First-principles data

A copper substitutional in diamond cubic Sn (1 of 32 replaced) was studied in r²SCAN+rVV10 (remark: doubtful), where its energy of substitution equals 1.5 eV.
Within r2SCAN, a bromine atom occupying a chlorine lattice site in hexagonal La5Sn3Cl (space group P63/mcm, No. 193) (1 of 4 replaced) is found to have a near-Fermi-level density of states (DOS, window half-width ≈ 0.4 eV) of 0.750 states/eV per atom.
tetragonal Mg2NF (space group I41/amd, No. 141) was studied in PBEsol, where its cell volume per atom equals 11 Å³/atom. As measured, it has a volume of 11.00 Å³/atom (diffraction).
hexagonal MgLu2B6 (space group P6/mmm, No. 191) was studied in r2SCAN, where its cell volume per atom equals 11 Å³/atom.
The (100) surface plane of monoclinic CsGaSe2 (space group C2/c, No. 15) (10.5 Å slab) was studied in PBEsol, where its surface energy γ equals 0.2 J m-2.
Within PBEsol, monoclinic Pb4Sn4Se2Te3S3 (space group Pm, No. 6) is found to have a strong-absorption onset (α = 10 μm⁻¹) of 0.951 eV, a reflectance at 589 nm of 61.28 %, a real part of the complex refractive index at 589 nm of 4.769, an imaginary part of the refractive index at 589 nm of 3.999, a real part of the complex refractive index at 193 nm of 1.068 and an imaginary part of the refractive index at 193 nm of 1.966.
Within HSE06, trigonal Ba6PtNi (space group P-31c, No. 163) is found to have a near-Fermi-level density of states (DOS, window half-width ≈ 0.4 eV) of 0.699 states/eV per atom.
Within PBEsol, monoclinic Sc5SeS5 (space group C2/m, No. 12) is found to have a B_0 of 87 GPa.
A neutral oxygen vacancy (5-fold site) in trigonal Li2BaMnV2O8 (space group P-3, No. 147) (42 atoms per supercell) was studied in LDA, where its calculated gap between the highest occupied and lowest unoccupied levels equals 0.205 eV.
hexagonal Hf4GaAsN2 (space group P-6m2, No. 187) was studied in r2SCAN, where its cell volume per atom equals 15 Å³/atom.
Pb substituting for Ga in Hf4FeGa (space group P4/mcc) (1 in 4) was studied in r2SCAN, where its unit-cell edge length a equals 6.483 Å, its c-axis length equals 5.597 Å, its doped-site bond distance d_avg, averaged over the 10 nearest neighbours equals 2.963 Å and its change in cell volume per atom equals 2.582 %.
Fe2Co2Pd4AsP3 (space group Fmm2) was studied in HSE06, where its near-Fermi-level density of states (DOS, window half-width ≈ 0.4 eV) equals 0.351 states/eV per atom.
Within PBEsol, Hg substituting for Zn in Zn2PN3 (space group Cmc21) (25% Hg) is found to have a calculated widest gap in the density of states around E_F of 1.512 eV and a calculated gap between the highest occupied and lowest unoccupied levels of 1.512 eV. Experiment gives undoped Zn2PN3 (Cmc21) a band gap of 3.8 eV (powder, 295 K, diffuse reflectance).
Within PET-OMat-S (machine-learned potential), hexagonal Hf4ZnAlN2 (space group P-6m2, No. 187) is found to have a Voigt–Reuss–Hill shear modulus of 82.29 GPa, a Hill-averaged Young's modulus of 206.4 GPa, an elastic constant C11 of 260.5 GPa, an elastic constant C12 of 80.47 GPa, an elastic constant C13 of 89.41 GPa and an elastic constant C33 of 222.5 GPa.
Within PET-OMat-S (machine-learned potential), Li2Ni13Au5 (space group P1) (close pair) is found to have an E_int of the pair (< 0 for attraction) of 0.039 eV.
Within r2SCAN, a lead atom occupying an aluminum lattice site in CNAS (Ca3Al3Si2NbO14) (1 of 6 replaced) is found to have an energy of substitution of 7.4 eV.
Within LDA, a scandium atom occupying an aluminum lattice site (site 1 of 2) in D022 VAl3 (space group I4/mmm, No. 139) (1 of 27 replaced) (remark: doubtful: the average over energy may be far from the value at the Fermi level itself, and can even change the other way) is found to have a near-Fermi-level density of states (DOS, window half-width ≈ 0.4 eV) of 0.382 states/eV per atom.
A manganese atom occupying a chromium lattice site in cubic NaCaCrH6 (space group F-43m, No. 216) (1 of 4 replaced) was studied in HSE06 (remark: doubtful), where its calculated widest gap in the density of states around E_F equals 2.326 eV.
The (010) surface plane of orthorhombic NbVMo3 (space group Cmcm, No. 63) (15.6 Å slab) was studied in r²SCAN+rVV10, where its surface energy γ equals 3.5 J m-2.
Within r²SCAN+D3(BJ)-ATM, Ag3CuIn3 (space group P63/mmc) is found to have a calculated band-gap energy of 0.0 eV.
Within HSE06, the (0001) surface of Fe4Co (space group P-3m1) (19.2 Å film) is found to have a near-Fermi-level density of states (DOS, window half-width ≈ 0.2 eV) of 0.845 states/eV per atom.
Within PBEsol, the (010) surface of CaMg3Zn (space group P21/m) (8.5 Å film) (remark: doubtful) is found to have a near-Fermi-level density of states (DOS, window half-width ≈ 0.2 eV) of 0.497 states/eV per atom.
A hafnium atom occupying a titanium lattice site (next to 6 Ga and 6 Ti) in orthorhombic Ti2Ga (space group Cmcm, No. 63) (4.17% Hf substitution) was studied in HSE06, where its near-Fermi-level density of states (DOS, window half-width ≈ 0.4 eV) equals 0.562 states/eV per atom.
Within HSE06, orthorhombic NiVO4 (space group Imma, No. 74) is found to have a calculated widest gap in the density of states around E_F of 2.043 eV, a calculated gap between the highest occupied and lowest unoccupied levels of 2.043 eV and a maximum atom-resolved spin moment of 0.940 Bohr magnetons.
tetragonal CdZn4O5 (space group I-4, No. 82) was studied in N12, where its strong-absorption onset (α = 10 μm⁻¹) equals 2.455 eV, its reflectance at 589 nm equals 13.68 %, its real part of the complex refractive index at 589 nm equals 2.087, its imaginary part of the refractive index at 589 nm equals 0.376, its real part of the complex refractive index at 193 nm equals 1.971 and its imaginary part of the refractive index at 193 nm equals 0.594.
1T-Ta2CS2 was studied in r²SCAN+rVV10, where its cell volume per atom equals 16 Å³/atom.
Within LDA, an isolated sheet of monoclinic MoReS2Se2 (space group Pm, No. 6) (1L nanosheet) is found to have a near-Fermi-level density of states (DOS, window half-width ≈ 0.2 eV) of 0.523 states/eV per atom.
Within r2SCAN, monoclinic Sc5AsTe5 (space group C2/m, No. 12) is found to have a unit-cell edge length a of 12.94 Å, a b of 5.806 Å, a c-axis length of 8.164 Å, a theoretical density of 5.360 g/cm³, a mean nearest-neighbour distance of 2.813 Å and a β angle of the conventional unit cell of 108.7 °.
The (110) surface plane of orthorhombic SrY3In2 (space group Pmc21, No. 26) (4.7 Å slab) was studied in HSE06 (remark: doubtful: it includes the strain energy of another functional's geometry), where its surface energy γ equals 1.1 J m-2.
Within HSE06, a slab model of the (11-20) surface of CaLaPd4Ga2 (thickness ≈ 9 Å, Sr substituted for the outermost Ca) (remark: doubtful: this k-mesh is coarse for a metal) is found to have a workfunction of 3.3 eV.
A copper atom occupying a tungsten lattice site in cubic WO3 (space group Pm-3m, No. 221) (1 of 8 replaced) was studied in MS-B86bl (remark: doubtful: it includes the strain energy of another functional's geometry), where its energy of substitution equals 11.3 eV.
Within r2SCAN, a neutral tungsten vacancy (4-fold site) in orthorhombic W3RhB3 (space group Cmcm, No. 63) (42 atoms per supercell) is found to have a mean outward displacement of first-shell atoms from the defect site of -0.080 Å and a largest displacement of a host atom of 0.101 Å.